Au7InO4 (C2/m, #12) | TPSS | volume: 18.6 A^3/atom
ordered CdS0.5Se0.5 (R3m, #160), +1.5% biaxial strain in the (0001) plane | r2SCAN meta-GGA | volume: 27.4 A^3/atom
octalithium silicate (Li8SiO6) (P63cm, #185) | MACE-MPA-0 (machine-learned potential) | volume: 9.4 A^3/atom; vs observed: volume = 9.03 Å³/atom (diffraction)
PbCsClBr2 (P4/mmm, #123) | PBE+D3(BJ) | volume: 39.8 A^3/atom
VNbN2 (P3m1) | CHGNet 0.3.0 (machine-learned potential) (remark: doubtful: it relaxed to a cell whose proportions differ from the given one's by over 8%) | volume: 12.1 A^3/atom
AlInSc3N5 (Cm, #8), +1.2% biaxial strain in the (100) plane | SevenNet-l3i5+D3(BJ) (machine-learned potential) | volume: 11.2 A^3/atom
AlIn5P6 (Immm, #71) | DFT (PBE) | volume: 21.0 A^3/atom
NbRb3Te4 (I-42m, #121) | MACE-MPA-0+D3(BJ) (machine-learned potential) | volume: 52.6 A^3/atom